Computed values

At the DFT-r2SCAN level, Mn substituting for Li (12-fold site) in Li8PtO6 [R-3] (12.5% Mn) shows a calculated maximum gap around the Fermi energy of 2.013 eV and a calculated energy separation between the highest filled and lowest empty states of 2.013 eV. At the DFT (LDA) level, Se substituting for I in RbKBrI [P4/mmm] (1 in 8) shows a calculated maximum gap around the Fermi energy of 3.152 eV and a calculated energy separation between the highest filled and lowest empty states of 0.000 eV. At the HSE12s level, W3MoS2Se6 [Cm] shows a calculated maximum gap around the Fermi energy of 1.371 eV and a calculated energy separation between the highest filled and lowest empty states of 1.371 eV. As measured, undoped Sb2SeTe2 (R-3m) has a band gap of 0.34 eV (296 K, optical transmission). At the HSE06+D3(BJ) level, the point defect In_Sb in tetradymite-type Sb2SeTe2 [No. 166] (1 of 14 replaced) shows a calculated maximum gap around the Fermi energy of 0.722 eV and a calculated energy separation between the highest filled and lowest empty states of 0.722 eV.